{"formula": "NaErO2", "sg": "I41/amd", "xc": "DFT (PBEsol)", "computed band gap [eV]": 0.00}
{"formula": "orthorhombic ordered Sc₀.₂₅Ga₀.₂₅Al₀.₅N", "sg": "Cmmm", "xc": "PBE0", "computed band gap [eV]": 4.21}
{"formula": "tetragonal intermetallic TiRu₂RhAl₂", "sg": "P4mm", "xc": "SOGGA", "computed band gap [eV]": 0.00}
{"formula": "Ga2AlN2As", "sg": "P3m1", "case": "on the lattice of Ga2AlN2P", "xc": "HSE06 hybrid DFT", "computed band gap [eV]": 0.00}
{"formula": "tetragonal ordered GaP₀.₂As₀.₈", "sg": "I4̄m2", "xc": "HISS", "computed band gap [eV]": 2.12, "experiment": "GaP0.2As0.8 (alloy, F-43m): band gap = 1.62 eV (300 K)"}
{"formula": "tetragonal yttrium niobium silicide (YNbSi)", "sg": "P4/nmm", "xc": "HSE06 hybrid DFT", "computed band gap [eV]": 0.00}
{"formula": "orthorhombic HfSi₂GeO₈", "sg": "Cmmm", "xc": "DD-RSH-CAM", "computed band gap [eV]": 6.63}
{"formula": "SnMoS4", "sg": "R3m", "xc": "HSE06+D3(BJ)", "computed band gap [eV]": 0.53}
{"formula": "tetragonal PbTiO3", "sg": "P4mm", "case": "+3% shear strain between [110] and [001]", "xc": "N12-SX", "computed band gap [eV]": 3.25}
{"formula": "TaZr2Mn", "sg": "Immm", "case": "on the lattice of TaNb2Mn", "xc": "HSE06 hybrid DFT", "computed band gap [eV]": 0.00}
{"formula": "cubic intermetallic Mg₂CuSn", "sg": "F4̄3m", "xc": "WC", "computed band gap [eV]": 0.00}
{"formula": "HfS3", "sg": "P21/m", "case": "+3% uniaxial strain along [100]", "xc": "r²SCAN+D3(BJ)", "computed band gap [eV]": 1.43, "experiment": "unstrained HfS3 (monoclinic P2_1/m, P21/m): band gap = 2.45 eV (single crystal, UV-VIS absorption)"}
{"formula": "monoclinic barium calcium oxide (Ba₂CaO₃)", "sg": "C2/c", "case": "+3.6% [001]/[010] shear strain", "xc": "TASK", "computed band gap [eV]": 5.13}
{"formula": "tetragonal rubidium magnesium antimonide (RbMg₄Sb₃)", "sg": "P4/mmm", "case": "at a pressure of 2 GPa", "xc": "HSE06 hybrid DFT", "computed band gap [eV]": 1.14}
{"formula": "monoclinic V₃S₃SeTe₂", "sg": "Cm", "xc": "r²SCAN+D3(BJ)", "remark": "doubtful: the gap is so narrow that the bands may be crossed or inverted", "computed band gap [eV]": 0.08}
{"formula": "tetragonal ordered LiCl₀.₅I₀.₅", "sg": "I4̄2d", "xc": "DFT (PBEsol)", "computed band gap [eV]": 4.39}